First-principles data

Q: What does r2SCAN+rVV10 give for In1 K1 Mg1 Sr1 in F4̄3m?
A: The density of states within about 0.2 eV of the Fermi energy is 0.884 states/eV per atom and the ⟨v_F⟩ is 4.939 10⁵ m/s.

Task: estimate the PBEsol result for Nb2 Pt1 in I4/mcm (remark: without LO-TO splitting).
Answer: highest optical phonon frequency at Γ 268 cm⁻¹

Q: What does HISS+SOC give for chalcopyrite copper thiogallate?
A: The calculated energy gap is 2.88 eV.
In the lab, CuGaS2 (I-42d) shows a band gap of 2.43 eV (chalcopyrite).

Q: What does AM05 give for Ag1 Au2 In1 Sb2 in P4̄m2?
A: The volume per atom is 23.2 A^3/atom.

Q: What does SevenNet-l3i5 (machine-learned potential) give for Cd2 Pt2 S1 Se3 in R3m?
A: The formation enthalpy is -0.25 eV/atom.

Task: estimate the rVV10 result for Cd3 Se2 Sn1 Te2 in R3m (fixed SnGe₃Se₂Te₂ cell).
Answer: density of states within about 0.2 eV of the Fermi energy 0.224 states/eV per atom

Q: What does vdW-DF3-opt1 give for Ca1 F6 La1 Na1 in P3 (-2% (0001) biaxial strain)?
A: The volume per atom is 12.8 A^3/atom.

Task: estimate the r2SCAN+rVV10 result for tritin tetraoxide in P2₁/c (+2.4% (100) biaxial strain) (remark: without LO-TO splitting).
Answer: highest optical phonon frequency at Γ 685 cm⁻¹
As measured, Sn3O4 (monoclinic, P21/c) has a highest zone-centre phonon of 700 cm⁻¹ (film, 295 K, Raman).